Simulation summary

formula  symmetry  system  functional  volume per atom [Å^3/atom]  measured
Si4GeC3  P-43m, #215  -  GGA-PBE  13  -
GaP  -  -  GFN1-xTB (tight binding)  23  volume = 20.24 Å³/atom (diffraction)
B1 RbH  -  -  r2SCAN+D3(BJ)  26  volume = 27.50 Å³/atom (diffraction)
hcp Ag  P63/mmc, #194  +2% [1-100] uniaxial strain  SCC-DFTB (tight binding)  19  unstrained Ag (P63/mmc): volume = 17.81 Å³/atom (diffraction)
NbO  Pm-3m, #221  at 1.5 GPa  GGA-PBEsol  12  NbO (Pm-3m) at ambient pressure: volume = 12.44 Å³/atom (diffraction)
InAlN2  P3m1, #156  -  r²SCAN  13  -
GaAs  -  under biaxial strain of +3% in the (001) plane  Tersoff (force field)  23  unstrained GaAs (F-43m): volume = 22.59 Å³/atom (diffraction)
NaAg2  Fd-3m  -  revPBE+D3(BJ)  20  volume = 20.72 Å³/atom (diffraction)
BAl2P3  I-4m2  -  GGA-PBEsol  17  -
C49-TiSi2  -  -  PET-OMAD-S (machine-learned potential)  14  TiSi2 (Fddd): volume = 14.14 Å³/atom (diffraction)
InP  -  -  WC  25  volume = 25.27 Å³/atom (diffraction)
CdMg2S3  I-4m2  -  GGA-PBEsol  23  -
In2PN  R3m  -  PET-OMAD-S (machine-learned potential)  20  -
TaNbP2  P4/mmm, #123  -  LDA  16  -
ZrCoBi  F-43m, #216  -  AM05  19  -
antifluorite Li2Te  Fm-3m  -  vdW-DF  25  volume = 22.93 Å³/atom (diffraction)
AlN  -  -  AM05  11  volume = 10.43 Å³/atom (diffraction)
TiAl  P-3m1, #164  -  GGA-PBE  17  -
C  Fd-3m  -1.6% biaxial strain in the (001) plane  r²SCAN  5  unstrained C (Fd-3m): volume = 5.67 Å³/atom (283 K, diffraction)
Zn2SeTe  P-4m2, #115  under biaxial strain of -2.4% in the (001) plane  Stillinger-Weber (force field)  25  -
antifluorite Mg2Sn  -  under biaxial strain of +2% in the (001) plane  r²SCAN  26  unstrained Mg2Sn (Fm-3m): volume = 25.73 Å³/atom (diffraction)
Mg3N  P6322, #182  -  MACE-MPA-0 (machine-learned potential)  16  -
Pd  -  under biaxial strain of +0.75% in the (001) plane  GFN1-xTB (tight binding)  16  unstrained Pd (Fm-3m): volume = 14.71 Å³/atom (diffraction)
Zn4S3O  P-43m, #215  -  GGA-PBE  18  -